In experiments on UNiGa (P-62m), the volume is 17.32 Å³/atom (diffraction). Calculations on hexagonal UNiGa (P-62m, No. 189) with GGA-PBEsol yield a V/N of 16.2 Å3/atom. Calculations on monoclinic RbAuH$_{2}$S$_{2}$ (Pm, No. 6) with r²SCAN yield an electron effective mass m* of 0.26 m0. Calculations on tetragonal Mg$_{2}$CdHgSe$_{4}$ (I-42m, No. 121) with HSEsol yield a theoretical E$_{g}$ (direct) of 1.913 eV. Calculations on CdSe (I-43m) (on the lattice of HgSe) with r²SCAN yield an average distance from each atom to its closest neighbor of 2.601 Å and a ⟨d⟩ from the Cd site to its 4 NNs of 2.698 Å. Calculations on In2Si2O7 (C2/m) (at 10 GPa) with HSE yield an optical absorption threshold at 10 per micron of 6.801 eV, a power reflection coefficient at 589 nm of 6.719 %, a RI at 589 nm of 1.700, an Im(ñ) at 589 nm of 0.000, a RI at 193 nm of 1.964 and an Im(ñ) at 193 nm of 0.105. Calculations on tetragonal Na$_{2}$Zn$_{7}$Al (P-4m2, No. 115) with GGA-PBEsol yield a density of 4.904 g/cm3, an average distance from each atom to its closest neighbor of 2.631 Å and a ⟨d⟩ from the Na site to its 16 NNs of 3.280 Å. Calculations on trigonal Pb$_{3}$SSe$_{2}$ (P-3m1, No. 164) (+1.5% biaxial strain in the (0001) plane, other dimensions held) with r²SCAN yield a lowest q = 0 optical phonon frequency ν$_{opt}$ (minus sign if imaginary) of -30.55 cm⁻¹. With rVV10, we obtain for thiourea (CH$_{4}$N$_{2}$S) (Pnma, No. 62) (+1.2% uniaxial strain along [001]) a theoretical E$_{g}$ (direct) of 3.162 eV. With HSE, we obtain for rhombohedral BaRa$_{2}$Ga$_{3}$Si$_{3}$H$_{3}$ (R3, No. 146) (on the lattice of BaRa2Al3Si3H3) a theoretical E$_{g}$ (direct) of 1.415 eV. Calculations on tetragonal V$_{8}$Ta (I4/mmm, No. 139) (+1.5% biaxial strain in the (001) plane) with GGA-PBEsol yield a theoretical E$_{g}$ of 0.00 eV. With r²SCAN, we obtain for orthorhombic dinickel silicide (-1.5% biaxial strain in the (100) plane) a density of electronic states g(E) within roughly 0.4 eV on either side of the Fermi level of 0.367 states/eV per atom and an average in-plane stress (tensile positive) of -4.902 GPa. With GGA-PBEsol, we obtain for MgMn2HgSTe3 (Pm) (remark: not the ground state) a density of electronic states g(E) within roughly 0.2 eV on either side of the Fermi level of 0.145 states/eV per atom, a spin polarization P close to the Fermi level of 1.41 % and a max. atomic spin moment m$_{s}$ of 4.219 μ_B.